Simulation summary

HfGeSiN4 (space group Pm) by PBE → density 5.956 g/cm³, mean distance to the nearest neighbour 1.821 Å, lattice constant a 8.129 Å, lattice constant b 3.146 Å, lattice constant c 8.208 Å, β of the conventional cell 117.1 °
GeSb2S4, sheet by r²SCAN+rVV10 (remark: doubtful) → electron affinity 4.9 eV
Sc4In3GaN8 (space group Pm) by mBJ → calculated smallest direct gap 2.257 eV
TiCoZn2 (space group Fm-3m) by MACE-MPA-0 (machine-learned potential) → lowest optical phonon at the zone centre (negative if imaginary) 104.2 cm⁻¹
iron monotelluride (space group F-43m) by PBEsol (remark: not the ground state) → energy of formation 0.4 eV per atom
Sn2GePb5 (space group Pmm2), +3% biaxial strain in the (001) plane, other dimensions held by PBEsol → mean distance to the nearest neighbour 2.875 Å, shortest distance from Sn to its first shell of neighbours 2.791 Å, longest distance from Sn to its first shell of neighbours 2.984 Å
SiGe (space group R-3m) by Tersoff (force field) → elastic constant C44 48.97 GPa
Bi2RuFeO6 (space group R3) by r²SCAN → net moment 0.5 μB per atom
BaSrCd4Si4 (space group Cm), biaxial ε∥ = +2%, (001) plane by PBEsol → volume 23 Å³ per atom
ZrSnSe4, 2D form, under an in-plane biaxial strain of -2.4% by PBEsol → lowest optical phonon at the zone centre (negative if imaginary) 21.04 cm⁻¹
Ga5AlAs6 (space group P3m1), biaxial ε∥ = +1.2%, (0001) plane by PET-OMAD-S (machine-learned potential) → energy relative to the unstrained cell 2.907 meV/atom, mean in-plane stress, positive in tension 1.673 GPa
MoW3S8, sheet by LAK → ionization potential 5.9 eV
CePdAs (space group P63/mmc) by PBEsol → net moment 0.3 μB per atom
AuGaAl (space group F-43m) by PBEsol → density of states within about 0.2 eV of the Fermi level 0.292 states/eV per atom, mean Fermi velocity 11.54 10⁵ m/s, shear modulus (Hill average) 29.86 GPa, Young's modulus (Hill average) 81.97 GPa, elastic constant C11 132.6 GPa, elastic constant C12 94.79 GPa
Ti2Pb3C3Sn2 (space group R3m) by LDA → volume 20 Å³ per atom
indium monosulfide (space group C2/m), biaxial ε∥ = -0.5%, (001) plane by revPBE+D3(BJ) → calculated band gap 0.6 eV [expt.: unstrained InS (β, orthorhombic, Pnnm): band gap 2.07 eV (indirect)]
PtS2 (space group P-3m1), -0.8% biaxial strain in the (0001) plane by GFN1-xTB (tight binding) → lowest optical phonon at the zone centre (negative if imaginary) -280.6 cm⁻¹
Ca3V2O8 (space group C2/m) by PBE+U → volume 14 Å³ per atom
PrMnSb (space group Pnma) by PBE → volume 24 Å³ per atom
Cd3Zn (space group Pm-3m) by PBE (remark: doubtful) → mean Fermi velocity 14.69 10⁵ m/s
BAlP2 (space group P-4m2) by PET-OMat-S (machine-learned potential) → lowest optical phonon at the zone centre (negative if imaginary) 201.5 cm⁻¹
Ta2O5 (space group I4/mmm) by PBE (remark: doubtful) → hole mass (harmonic mean over directions) 1.547 m_e
Mg2SnCdS4 (space group P4/mmm) by MACE-MPA-0 (machine-learned potential) → elastic constant C44 22.78 GPa
vanadium disulfide, 2D form by r²SCAN (remark: doubtful) → density of states within about 0.2 eV of the Fermi level 0.324 states/eV per atom, largest spin moment on one atom 0.812 μB
ZrTi3Si3Ge (space group Pm), +1.5% biaxial strain in the (010) plane by PBEsol → density of states within about 0.2 eV of the Fermi level 0.327 states/eV per atom, energy relative to the unstrained cell 5.681 meV/atom, mean in-plane stress, positive in tension 3.797 GPa
HfSiN2O (space group P21), in the GeSiN2O lattice by LDA+U → hole mass (harmonic mean over directions) 1.422 m_e
NaCu7O4 (space group C2/m), +4.5% shear, axes [010] and [001] by PBE → energy relative to the unstrained cell 0.494 meV/atom, shear stress 0.292 GPa
sodium metathioborate (space group P21/c) by PBEsol → volume 25 Å³ per atom [expt.: NaBS2 (R-3c): volume 20.65 Å³/atom (diffraction)]
SnCO4 (space group C2/m) by PBEsol → density 4.074 g/cm³, mean distance to the nearest neighbour 1.516 Å, lattice constant a 9.863 Å, lattice constant b 5.305 Å, lattice constant c 6.805 Å, β of the conventional cell 117.0 °
ZrSiC2 (space group Pm) by PET-OMAD-S (machine-learned potential) → lowest optical phonon at the zone centre (negative if imaginary) 64.26 cm⁻¹
TiMo (space group Pm-3m) by LDA → volume 15 Å³ per atom
InAl7P8 (space group R3m) by PBEsol → mean electron mass 0.33 electron masses